Calculated properties

AcInSe2 [P2_1/m]; MN15-L; calculated E_gap: 1.55 eV
Nb2N [P63/mmc]; PBEsol; volume per atom: 13.3 Å³ per atom
AlGa2P2Sb [Cm], -2% biaxial strain in the (100) plane; PET-OMAD-S (machine-learned potential); energy difference ΔE with respect to the unstrained lattice: 8.010 meV atom⁻¹; average in-plane normal stress (+ tensile, − compressive): -2.861 GPa
CaMg2Ga2N4 [Cm]; r2SCAN; volume per atom: 12.5 Å³ per atom
CsBi2F7 [Cmmm]; r2SCAN+D4; calculated lowest direct band-gap energy E_dir: 4.147 eV
hexagonal FeGe [P6/mmm]; PET-OMat-S (machine-learned potential); volume per atom: 14.4 Å³ per atom; vs measured: FeGe (P213): volume = 12.89 Å³/atom (diffraction)
Al3GaAs2Sb2 [C2]; r2SCAN; calculated E_gap: 1.42 eV
MgScPtAu [F-43m]; r2SCAN; theoretical density: 10.95 g/cm^3; average nearest-neighbor distance: 2.832 Å; unit-cell edge length a: 6.540 Å; mean bond length between the Au site and its 8 nearest neighbours: 2.832 Å